Simulation summary

HSE06 run on Cd2Hg2SSeTe2 (Amm2, No. 38) finished: harmonic mean of the directional hole effective masses = 0.137 m₀, energy of mixing ΔE_mix (reference states: Hg4SSeTe2 and Cd4SSeTe2, both in space group Amm2) = 0.328 meV per atom
PBEsol run on YAgZn2 (Fm-3m, No. 225) finished: V/N = 17.7 Å3/atom
AM05 run on MoSiGe (P3212) finished: heat of formation = -0.40 eV per atom
HSE06 run on Zn4N2BrI (R-3m, No. 166) finished: electronic density of states near the Fermi level (within about 0.2 eV) = 0.055 states/eV per atom
MACE-MPA-0 (machine-learned potential) run on HfGa2 (Cmcm, No. 63) finished: V/N = 17.8 Å3/atom; vs measured: HfGa2 (I41/amd): volume 17.36 Å³/atom (diffraction)
r²SCAN+rVV10 run on GeF4 (I-43m), at 2 GPa finished: V/N = 13.0 Å3/atom; vs measured: GeF4 (I-43m) at ambient pressure: volume 16.50 Å³/atom (diffraction)
PBEsol+DMFT run on TiGe2O6 (P-31m, No. 162), lattice parameters set to ZrGe2O6 values finished: calculated band gap = 3.44 eV
AK13 run on pseudocubic Si3P4 (P-43m, No. 215) finished: direction-averaged optical dielectric constant = 9.462, mean long-wavelength refractive index = 3.076, birefringence n∥ − n⊥ relative to the optic axis = 0.000
HSE06+D3(BJ) run on SnPtS2Se2 (C2/m), +1.6% uniaxial strain along [001], other dimensions held finished: lowest Γ-point phonon frequency excluding acoustic modes (imaginary reported as negative) = 87.75 1/cm
r²SCAN+D3(BJ) run on Ti3SSe5 (P3m1, No. 156) finished: V/N = 21.4 Å3/atom
PBEsol run on stannite Cu2ZnSiTe4, ε_[110] = +0.75%, uniaxial finished: strain energy Es = 0.320 meV per atom, σ (uniaxial, tension positive) = 0.525 GPa
rev-vdW-DF2 run on HfSnS2Se2 (P-3m1), -1.5% biaxial strain in the (0001) plane finished: lowest Γ-point phonon frequency excluding acoustic modes (imaginary reported as negative) = 23.03 1/cm
r²SCAN run on TiMoZnAl (Pmmm, No. 47), lattice parameters set to TiMoAuAl values finished: calculated band gap = 0.00 eV
r²SCAN run on Ti2Se (P4/nmm, No. 129) finished: ρ × λ parallel to the c axis = 236.0 10⁻¹⁶ Ω m²
PET-OMat-S (machine-learned potential) run on Mg3CdTeS3 (R3m), +0.5% uniaxial strain along [11-20] finished: V/N = 26.4 Å3/atom
r²SCAN run on Nb4VGe (Amm2, No. 38) finished: average distance d_avg from Nb to the 8 nearest atoms = 2.800 Å
r²SCAN run on ScIn3GaN5 (R3m, No. 160) finished: lowest Γ-point phonon frequency excluding acoustic modes (imaginary reported as negative) = 51.90 1/cm, average lattice thermal conductivity at room temperature = 42.42 W/mK, lattice thermal conductivity perpendicular to the c axis at room temperature = 52.10 W/mK, average lattice thermal conductivity of the isotopically pure crystal at room temperature = 42.98 W/mK
PET-OMAD-S (machine-learned potential) run on ordered Mg0.25Cd0.75Se (P-43m, No. 215) finished: V/N = 27.6 Å3/atom
WC run on V6PdSb (Pm-3, No. 200) finished: electronic density of states near the Fermi level (within about 0.2 eV) = 1.574 states/eV per atom, electron spin polarization in an energy window around EF = -2.28 %, largest on-site spin moment = 0.265 μB
PBEsol run on Y2NiZnSi2 (Pmm2, No. 25), pressure: 2.5 GPa (remark: doubtful: it relaxed to a cell whose proportions differ from the given one's by over 8%) finished: V/N = 17.7 Å3/atom
PBEsol run on NbCoMo4 (Cmmm), on the lattice of NbWMo4 finished: electronic density of states near the Fermi level (within about 0.2 eV) = 1.056 states/eV per atom, electron spin polarization in an energy window around EF = 12.16 %, largest on-site spin moment = 1.488 μB
AM05 run on Mg4ScAg (P4/mmm, No. 123) finished: V/N = 21.0 Å3/atom
LDA run on ordered In0.5Ga0.5Se (R3m, No. 160) finished: V/N = 25.9 Å3/atom
MACE-MPA-0 (machine-learned potential) run on Ba2SrZr3O9 (P63/mmc, No. 194) finished: heat of formation = -3.31 eV per atom